Simulation summary

Task: estimate the GGA-PBEsol result for zinc-blende GaP.
Answer: Voigt-Reuss-Hill Poisson ratio ν_VRH 0.242, calculated Vickers hardness (empirical relation) 7.957 GPa, longitudinal wave speed c_L in a polycrystal 6.104 km/s, transverse elastic wave velocity in the polycrystal 3.561 km/s and Debye temperature derived from elastic moduli 432.4 K
When it is measured, the Poisson's ratio is 0.307 (zincblende), the Knoop hardness is 964 kgf/mm² (zincblende), the longitudinal speed of sound is 6.32 km/s (298 K), the transverse speed of sound is 3.75 km/s and the Debye temperature is 460 K (cubic).

Q: What does LDA give for face-centered cubic Pb (pressurized to 1 GPa)?
A: The near-Fermi-level density of states (DOS, window half-width ≈ 0.2 eV) is 0.486 states/eV per atom and the ⟨v_F⟩ is 14.38 10⁵ m/s.

Q: What does PET-OMAD-S (machine-learned potential) give for ordered Rb₀.₇₅Na₀.₂₅Br [Pm3̄m, #221]?
A: The atomic volume is 37 Å³ per atom.

Q: What does GGA-PBEsol give for BeCdZnTe₃ [P3m1, #156]?
A: The atomic volume is 28 Å³ per atom.

Q: What does MACE-MPA-0 (machine-learned potential) give for RuAgCu₂ [I4̄m2, #119]?
A: The atomic volume is 14 Å³ per atom.

Q: What does CHGNet 0.3.0 (machine-learned potential) give for LaCo2B2 [I4/mmm] (+3% uniaxial strain along [001])?
A: The ΔE vs. the undeformed cell is 4.218 meV atom⁻¹ and the applied uniaxial stress (σ > 0 for tension) is 3.155 GPa.

Q: What does PET-OMAD-S (machine-learned potential) give for cubic ZnS (pressurized to 10 GPa)?
A: The Voigt–Reuss–Hill shear modulus is 30.48 GPa, the VRH Young's modulus is 84.31 GPa, the elastic stiffness c11 is 142.7 GPa, the elastic stiffness c12 is 109.1 GPa, the elastic stiffness c44 is 45.40 GPa and the Voigt-Reuss-Hill Poisson ratio ν_VRH is 0.383.
In experiments on ZnS (F-43m) at ambient pressure, the Young's modulus is 87.6 GPa. In experiments on ZnS (cubic ZnS structure, F-43m) at ambient pressure, the C44 is 46.2 GPa. In experiments on ZnS (cubic, F-43m) at ambient pressure, the C11 is 104.6 GPa (293 K) and the C12 is 66.64 GPa (single crystal, 77 K, constant E). In experiments on ZnS (sphalerite, F-43m) at ambient pressure, the Poisson's ratio is 0.29 (CVD material). In experiments on ZnS (β, F-43m) at ambient pressure, the shear modulus is 31.2 GPa.

Task: estimate the revTPSS result for cubic Rb₂Se (biaxial ε_∥ = -1.5%, (001) plane).
Answer: CBM effective mass 0.33 m_0

Task: estimate the GGA-PBE result for ScInGaN3 [P3m1] (remark: doubtful: it includes the strain energy of another functional's geometry).
Answer: enthalpy of formation -0.5 eV atom⁻¹

Q: What does r²SCAN give for white tin (Sn)?
A: The near-Fermi-level density of states (DOS, window half-width ≈ 0.2 eV) is 0.442 states/eV per atom, the ⟨v_F⟩ is 13.38 10⁵ m/s, the direction-averaged Drude plasma frequency is 9.053 eV, the intraband plasma energy for polarisation parallel to the basal plane is 9.310 eV, the free-carrier plasma energy in the c direction is 8.516 eV and the mean ρ_0 × λ over crystal directions is 8.612 10⁻¹⁶ Ω m².

Task: estimate the GLLB-SC result for ordered Mg₀.₅Zn₀.₅Se [R3̄m, #166] (applied [112̄0]–[0001] shear of +2.25%) (remark: doubtful).
Answer: CBM effective mass 0.27 m_0

Task: estimate the GGA-PBEsol result for Ti2InC [P63/mmc].
Answer: phonon-induced electrical resistivity parallel to the basal plane at 300 K 8.544 micro-ohm cm, phonon-induced electrical resistivity in the c direction at 300 K 38.48 micro-ohm cm, electron-phonon interaction constant lambda 0.127 and electron mean free path (EMFP) at 300 K 18.71 nm
Experiment gives it a resistivity of 20 μΩ cm (300 K) and a resistivity of 20 μΩ cm (polycrystal, 295 K).

Q: What does r2SCAN+rVV10 give for L21 HfNi₂Sn?
A: The near-Fermi-level density of states (DOS, window half-width ≈ 0.2 eV) is 0.486 states/eV per atom and the ⟨v_F⟩ is 4.217 10⁵ m/s.

Task: estimate the PET-OMAD-S (machine-learned potential) result for Na₅Mg [P6̄2m, #189].
Answer: enthalpy of formation 0.1 eV atom⁻¹

Task: estimate the r²SCAN result for c-BN (pressurized to 6 GPa).
Answer: atomic volume 6 Å³ per atom
In the lab, BN (F-43m) at ambient pressure shows a volume of 5.91 Å³/atom (diffraction).

Task: estimate the LAK result for YAu₂Sn [Fm3̄m, #225].
Answer: atomic volume 23 Å³ per atom

Q: What does PET-OMat-S (machine-learned potential) give for SiTi₃N₂ [Amm2, #38]?
A: The atomic volume is 14 Å³ per atom.

Task: estimate the GGA-PBEsol result for Nb₃VFe₄Sb₄ [P4̄3m, #215].
Answer: density ρ 8.617 g/cm3, ⟨d_NN⟩ 2.525 Å, unit-cell parameter a 5.852 Å, mean bond length at the Nb site for 4-fold coordination 2.543 Å and mean bond length at the V site for 4-fold coordination 2.508 Å

Task: estimate the r²SCAN result for Li₂ZnGe [F4̄3m, #216].
Answer: calculated E_g 0.3 eV

Task: estimate the PET-OMAD-S (machine-learned potential) result for rutile MgF₂ (pressurized to 3 GPa).
Answer: lowest zone-center optical phonon frequency (negative if imaginary) -48.60 1/cm

Task: estimate the GGA-PBEsol result for theta-TaN [P6̄m2, #187] (+3% [0001] uniaxial strain).
Answer: atomic volume 11 Å³ per atom
In the lab, unstrained TaN (P-6m2) shows a volume of 10.78 Å³/atom (diffraction).

Task: estimate the r²SCAN result for hcp Tl (pressurized to 1 GPa).
Answer: unit-cell parameter a 3.529 Å, cell parameter along the c axis 5.444 Å, density ρ 11.56 g/cm3, ⟨d_NN⟩ 3.400 Å, shortest Tl–neighbor distance in the first coordination shell 3.400 Å and longest center-to-vertex distance in the Tl coordination polyhedron 3.529 Å
When Tl (hcp, P63/mmc) at ambient pressure is measured, a = 3.46, c = 5.52 Å (298 K). When Tl (hex, P63/mmc) at ambient pressure is measured, the density is 11.85 g/cm³.

Task: estimate the r²SCAN result for LiAg₂Ge [Fm3̄m, #225].
Answer: atomic volume 16 Å³ per atom
Experiment gives it a volume of 15.82 Å³/atom (diffraction).

Task: estimate the GGA-PBE result for hexagonal NiTe (remark: doubtful).
Answer: ⟨v_F⟩ 4.916 10⁵ m/s